Computed values

W2GeSi3 (space group P2/m) was studied in SCAN, where its density of states within about 0.4 eV of the Fermi energy equals 0.117 states/eV per atom.

Within DFT (LDA), trigonal TaNBr (space group P3m1) (at 4.5 gigapascals) is found to have a density of states within about 0.4 eV of the Fermi energy of 0.400 states/eV per atom.

Within DFT-r2SCAN, tetragonal ordered Pb2Sn0.25Si0.25Ge0.5 (space group I4/mmm) is found to have a density of states within about 0.4 eV of the Fermi energy of 0.389 states/eV per atom.

TiAu (space group Pmma) (at 9 GPa) was studied in WC, where its density of states within about 0.4 eV of the Fermi energy equals 1.011 states/eV per atom, its spin polarisation in the vicinity of the Fermi level equals 5.32 % and its largest atomic spin magnetic moment equals 0.294 μ_B. Measurements on TiAu (orthorhombic Pmma) at ambient pressure find an ordered moment of 0.15 μB (for Ti, neutron diffraction).